| Crystal | Space group | System | Theory | Remark | Result | observed |
|---|---|---|---|---|---|---|
| Ag₃Sn | Pm3̄m | - | optB88-vdW | without LO-TO splitting | top optical phonon 147 cm⁻¹ | - |
| PbBr₂ | Pnma | +2% uniaxial strain along [100] | HSE06@PBE | - | calculated band gap 3.3 eV | - |
| Ge₅SiN₈ | F4̄3m | - | SevenNet-0+D3(BJ) (machine-learned potential) | - | energy of formation -0.3 eV per atom | - |
| MgMnF₄ | Cmmm | +1% uniaxial strain along [010] | PBE | - | longest distance from Mg to its first shell of neighbours 2.057 Å; mean transverse strain -0.150 % | - |
| Pb4SSe2Te | Pm | - | rev-vdW-DF2 | - | density 7.889 g/cm³; mean distance to the nearest neighbour 3.018 Å; lattice constant a 4.421 Å; lattice constant b 4.394 Å; lattice constant c 12.42 Å; β of the conventional cell 90.03 ° | - |
| cubic perovskite BaTiO₃ | - | -1% biaxial strain in the (111) plane | PBE | - | mean electron mass 0.59 electron masses | unstrained BaTiO3 (P4mm): electron mass = 6.5 m_e |
| CoPt3GeSi3 | Pm | - | SevenNet-0 (machine-learned potential) | - | shear modulus (Hill average) 32.54 GPa; Young's modulus (Hill average) 91.56 GPa; Poisson's ratio (Hill average) 0.407; longitudinal speed of sound in a polycrystal 4.293 km/s; transverse speed of sound in a polycrystal 1.702 km/s; elastic Debye temperature 233.8 K | - |
| NbTi₃Si₄ | Pmmm | +1.2% biaxial strain in the (001) plane | PBEsol | - | lattice constant a 3.591 Å; lattice constant b 4.365 Å; lattice constant c 7.476 Å; density 4.942 g/cm³; mean distance to the nearest neighbour 2.583 Å; shortest distance from Si to its first shell of neighbours 2.564 Å | - |
| Sr₂TiSnO₆ | I4/m | +1.5% uniaxial strain along [001] | WC | doubtful | hole mass (harmonic mean over directions) 1.827 m_e | - |
| NiAs-type CoAs | - | - | AM05 | - | volume 13 Å³ per atom | CoAs (Cmcm): volume = 13.43 Å³/atom (diffraction) |
| V₇Cu₃B₂C₆ | P6/mmm | - | PBE | - | lattice constant a 7.665 Å; lattice constant c 3.187 Å | - |
| OsPAs | Pmn2₁ | - | PBEsol | - | energy of formation -0.4 eV per atom | - |